Crystal	Symmetry	Case	Functional	Remark	Calculated band gap [eV]	experiment
WTe2	Pmn21	-	HSE06+D3	-	0.00	WTe2 (1T' monolayer, Pmn21): band gap 0.06 eV (monolayer, film, doped, ARPES)
half-Heusler YPtSb	-	r2SCAN-optimized structure	HISS	-	0.90	band gap 0.16 eV (high-temperature resistivity)
half-Heusler LiZnN	-	-	HSEsol	-	2.01	band gap 1.98 eV (photoacoustic spectroscopy)
Ce3Pd3Bi4	I-43d, #220	-	r2SCAN+rVV10	-	0.00	-
marcasite-type RuP2	Pnnm, #58	r2SCAN-optimized structure	G0W0 from PBE	-	0.88	optical gap 0.8 eV (298 K)
Hg7InS6Cl5	P-1	on the r2SCAN+rVV10 structure	B3LYP	it relaxed far from the starting structure	2.78	Hg7InS6Cl5 (triclinic): band gap 2.54 eV
Tl3CuNb2Se12	P21/c	on the r2SCAN+rVV10 structure	PBEsol-1/2	-	1.04	-
Rb2In2(Te4O10)(TeO3)2	P-1	on the r2SCAN structure	DD-r2SCANH with spin-orbit coupling	-	5.53	-